Calculated properties

At the DFT (PBE) level, γ-Si3N4 (#227) (under biaxial strain of +1% in the (001) plane, other dimensions fixed) shows an energy relative to the unstrained structure of 3.413 meV per atom and an average in-plane stress (σxx + σyy)/2 (tensile > 0) of 6.620 GPa.
At the PET-OMAD-S (machine-learned potential) level, B2 LaMg (Pm-3m) shows a volume of 30.0 Å³ per atom. Experimentally, it has a volume of 31.05 Å³/atom (diffraction).
According to DFT (PBEsol), copper zinc germanide (Cu6ZnGe) (#187) (+2% [0001] uniaxial strain) has a mean ε_trans of -0.490 %.
According to GLLB-SC, SnSiO4 (Pmma) (at 6 GPa) has a calculated smallest direct gap of 5.686 eV.